NaLi3Ta2Nb2O12 [Cm], +1.5% biaxial strain in the (001) plane / PBE / unit-cell parameter a: 13.67 Å / unit-cell edge length b: 6.981 Å / lattice parameter c: 7.714 Å / density ρ: 4.239 g cm⁻³ / avg. NN distance rNN: 1.922 Å / smallest first-neighbour distance of oxygen: 1.786 Å
ZrTaC2 [R-3m] / revPBE / E_form: -0.86 eV/atom
SbBN2 [P-3m1] / PBE+D2 / calculated Eg: 1.53 eV
TiN [I4/mmm] / PBE+D3(BJ) / density ρ: 4.634 g cm⁻³ / avg. NN distance rNN: 2.053 Å / unit-cell parameter a: 2.903 Å / lattice parameter c: 10.52 Å / avg. NN distance at the Ti site (4 neighbors): 2.053 Å; vs measured: TiN (cubic, Fm-3m): density = 5.4 g/cm³ (293 K)
MoNi [P4/mmm] / PBEsol / E_form: -0.01 eV/atom
Ni2GeSi [P21/m] / PET-OMat-S (machine-learned potential) / GH: 55.37 GPa / Hill Young's modulus EH: 147.4 GPa / Poisson's ratio (Hill): 0.331 / longitudinal sound velocity vl (polycrystalline): 5.591 km/s / vt (polycrystal): 2.808 km/s / elastic-constant Debye temperature TD: 399.8 K
vanadium dioxide [Imma], spins alternating (010) planes / PBEsol / density ρ: 2.966 g cm⁻³ / avg. NN distance rNN: 1.794 Å; vs measured: VO2 (P21/c): density = 4.65 g/cm³
Ni5Te8 [C2/m], on the lattice of Ni5Se8 / PBE / DOS near EF (about ±0.4 eV): 0.531 states/eV per atom
M'-yttrium tantalate, +3% biaxial strain in the (100) plane / PBEsol / atomic volume: 12.6 Å³/atom; vs measured: unstrained YTaO4 (P2/c): volume = 12.22 Å³/atom (diffraction)
ScInO3 [Pm-3m] / PBEsol / unit-cell parameter a: 4.011 Å / density ρ: 5.346 g cm⁻³ / avg. NN distance rNN: 2.172 Å
TaPt3Se8 [P2/m], +3.6% biaxial strain in the (100) plane / PBE+D3(BJ) / unit-cell parameter a: 5.125 Å / unit-cell edge length b: 3.824 Å / lattice parameter c: 13.12 Å / density ρ: 9.027 g cm⁻³ / avg. NN distance rNN: 2.553 Å / smallest first-neighbour distance of selenium: 2.530 Å
GeSi6C7 [R3m] / SevenNet-0+D3(BJ) (machine-learned potential) (remark: without LO-TO splitting) / maximum zone-center phonon frequency (no LO-TO splitting): 855 1/cm
LaCo3B4O12 [R32] / PBEsol (remark: doubtful) / hole eff. mass (directional harmonic avg.): 2.168 m_0
Li2AuGa [F-43m] / WC / DOS near EF (about ±0.2 eV): 0.296 states/eV per atom / average vF: 10.33 10⁵ m/s
SnSSe, 2D sheet / PBE (remark: doubtful) / CBM effective mass: 0.36 m_0
MgCdZnS3 [P3m1] / PBEsol / unit-cell parameter a: 3.679 Å / lattice parameter c: 9.041 Å / density ρ: 4.673 g cm⁻³ / avg. NN distance rNN: 2.577 Å
SnGe5N8 [R-3m], -0.8% biaxial strain in the (11-20) plane / r2SCAN / out-of-plane strain normal to (11-20): 0.397 %
scandium oxide [R-3c], -3% uniaxial strain along [1-100] / PET-OMat-S (machine-learned potential) / lowest zone-centre optic mode frequency (negative when imaginary): 190.2 1/cm
Ba2SnTiO6 [P4/mmm], +3% shear strain between [100] and [001] / optB88-vdW / hole eff. mass (directional harmonic avg.): 1.139 m_0
ZrSi3Ge4 [P3m1] / PBE / density ρ: 4.077 g cm⁻³ / avg. NN distance rNN: 2.453 Å / unit-cell parameter a: 3.994 Å / lattice parameter c: 13.74 Å / avg. NN distance at the Zr site (4 neighbors): 2.657 Å
chalcopyrite magnesium silicon nitride [I-42d] / PBEsol / density ρ: 3.146 g cm⁻³ / avg. NN distance rNN: 1.840 Å / unit-cell parameter a: 4.609 Å / lattice parameter c: 7.994 Å / shortest Mg–X distance (X any atom): 2.096 Å; vs measured: MgSiN2 (Pna21): density = 3140 kg/m³ (ceramic, 300 K)
boron nitride, 2D sheet / LDA / conduction band minimum below the vacuum level: 1.49 eV
Pb2SnSe3 [P-3m1], at 2 GPa / PET-OMAD-S (machine-learned potential) / lowest zone-centre optic mode frequency (negative when imaginary): 50.05 1/cm
cassiterite (tin dioxide), +1.5% biaxial strain in the (001) plane / PBEsol / hole eff. mass (directional harmonic avg.): 1.428 m_0
RbKMnO2 [C2/c] / PBE+U / unit-cell parameter a: 6.383 Å / unit-cell edge length b: 11.96 Å / lattice parameter c: 5.688 Å / β angle of the conventional unit cell: 107.1 degrees
L12 scandium trialuminide, +0.75% biaxial strain in the (001) plane / PBE / DOS near EF (about ±0.2 eV): 0.337 states/eV per atom / average vF: 7.021 10⁵ m/s / E(ε) − E(0): 1.101 meV per atom / half-trace of the in-plane stress tensor (compression negative): 1.407 GPa
antiperovskite Mn3GaC, no spin / MS2 / DOS near EF (about ±0.4 eV): 0.677 states/eV per atom
MgZnSe2 [Cmmm] / PBE+D3 / CBM effective mass: 0.15 m_0
Th3Si2 [P4/mbm], +2% biaxial strain in the (100) plane / SevenNet-l3i5 (machine-learned potential) / E(ε) − E(0): 8.104 meV per atom / half-trace of the in-plane stress tensor (compression negative): 2.479 GPa
ZrHfSi2 [P21/m] / r2SCAN / DOS near EF (about ±0.2 eV): 0.220 states/eV per atom
GeTiO4 [P63] / rigid-ion Morse (force field) (remark: doubtful) / atomic volume: 22.0 Å³/atom
BiPd [Pm-3m] / PET-MAD-S 1.6 (machine-learned potential) / E_form: -0.18 eV/atom